DFT results

monoclinic HfO$_{8}$Ti$_{3}$ (C2/m, monoclinic) / WC / calculated energy band gap: 1.9 eV
monoclinic C$_{5}$Ta$_{3}$W$_{2}$ (C2/m, monoclinic), -1.5% biaxial strain parallel to (001) / PBEsol / calculated energy band gap: 0.0 eV
trigonal GaGe$_{2}$S$_{5}$Sb (P3m1, trigonal) / rev-vdW-DF2 / calculated energy band gap: 0.3 eV
CuCl (P63mc), on the lattice of CuBr / revPBE / calculated energy band gap: 0.4 eV; vs experiment: unstrained CuCl (γ): band gap = 3.4 eV (direct)
In3Al2BN6 (P3m1) / HSE06@PBE / calculated energy band gap: 1.7 eV
trigonal SSe$_{2}$Sn$_{3}$ (P$\bar{3}$m1, trigonal) / HSE06 / calculated energy band gap: 0.3 eV
cubic BeS (Fm$\bar{3}$m, cubic) / GW (G₀W₀@PBE) / calculated energy band gap: 1.7 eV; vs experiment: BeS (F-43m): band gap = 5.5 eV
monoclinic In$_{2}$N$_{3}$Y (C2/c, monoclinic) / PBE0@PBE / calculated energy band gap: 2.4 eV
monoclinic AlO$_{6}$Y$_{3}$ (Cm, monoclinic) / HSE06@PBE / calculated energy band gap: 5.0 eV
monoclinic Hg$_{2}$Te$_{3}$Zn (C2, monoclinic), -1% biaxial strain parallel to (100) / PBE0@PBE / calculated energy band gap: 1.4 eV
monoclinic CGe$_{3}$ (P2$_{1}$/m, monoclinic) / r2SCAN / calculated energy band gap: 0.0 eV
rock-salt GaN (Fm-3m) / PBE+D3 / calculated energy band gap: 0.4 eV; vs experiment: GaN (wurtzite, P63mc): band gap = 3.4 eV (at Γ)
rhombohedral In$_{2}$PSb (R3m, rhombohedral), +2% biaxial strain parallel to (0001) / LDA (VWN) / calculated energy band gap: 0.0 eV
β-N$_{4}$Si$_{3}$ (P6$_{3}$/m, hexagonal), +0.75% biaxial strain parallel to (11$\bar{2}$0) / PBE0@PBE / calculated energy band gap: 6.3 eV; vs experiment: unstrained N4Si3 (amorphous): band gap = 5.0 eV (298 K)
rhombohedral AlN$_{4}$ScY$_{2}$ (R3m, rhombohedral), R3m chemical order, 20% hetero-pairs / PBE / calculated energy band gap: 0.2 eV
trigonal AsNbSr$_{2}$Te$_{6}$ (P$\bar{3}$m1, trigonal), constrained to the Sr$_{2}$SbNbTe$_{6}$ lattice / PBEsol / calculated energy band gap: 0.0 eV
rhombohedral BaC$_{2}$F$_{2}$O$_{6}$Pb$_{2}$ (R$\bar{3}$m, rhombohedral), -0.75% biaxial strain parallel to (10$\bar{1}$0) / HSE06@PBE / calculated energy band gap: 5.3 eV
orthorhombic AlGa$_{2}$In$_{2}$N$_{5}$ (C222$_{1}$, orthorhombic) / HSE06@PBE / calculated energy band gap: 1.6 eV
triclinic BiCdO$_{6}$V (P$\bar{1}$, triclinic) / PBEsol0 / calculated energy band gap: 2.9 eV
hexagonal ORb (P$\bar{6}$2m, hexagonal) / HSE06@PBE / calculated energy band gap: 3.9 eV
Be2Si (Fm-3m) / r2SCAN / calculated energy band gap: 0.0 eV
tetragonal HfO$_{5}$W (I4mm, tetragonal), under 3 GPa pressure / PW91 / calculated energy band gap: 1.6 eV
Ba2TiSnO6 (Amm2) / PBE / calculated energy band gap: 1.8 eV
cubic Cl$_{6}$SbTl$_{3}$ (Fm$\bar{3}$m, cubic), under 6 GPa pressure / rSCAN (remark: doubtful: so small a gap may close between the k-points) / calculated energy band gap: 0.0 eV
rhombohedral InSbSe$_{2}$Te (R3m, rhombohedral), +2% biaxial strain parallel to (0001) / GW (G₀W₀@PBE) (remark: doubtful: the step to a band edge, which was taken from another method's bands, may not hold here) / calculated energy band gap: 0.3 eV
MgScSe2I (P2/m) / PBE / calculated energy band gap: 1.2 eV
orthorhombic MoO$_{6}$W (Cmm2, orthorhombic), uniaxial [010] strain of +1.5% / HSE06@PBE / calculated energy band gap: 2.9 eV
orthorhombic NNbTi (Pmn2$_{1}$, orthorhombic) / PBE / calculated energy band gap: 0.0 eV
monoclinic InO$_{2}$ScSe (P2/m, monoclinic) / HSEsol (remark: doubtful: the step to a band edge, which was taken from another method's bands, may not hold here) / calculated energy band gap: 0.0 eV
zinc-blende AlP (F$\bar{4}$3m, cubic), constrained to the GaP lattice / PBE0 / calculated energy band gap: 3.0 eV; vs experiment: unstrained AlP (F-43m): band gap = 2.45 eV (300 K)
rhombohedral Cu$_{2}$NbO$_{6}$Ta (R3, rhombohedral), constrained to the Na$_{2}$TaNbO$_{6}$ lattice / RPBE / calculated energy band gap: 1.2 eV
cubic BaO$_{3}$Zr, uniaxial [001] strain of +2.4% / PBE / calculated energy band gap: 3.1 eV; vs experiment: unstrained BaO3Zr (Pm-3m): band gap = 5.02 eV (powder, diffuse reflectance)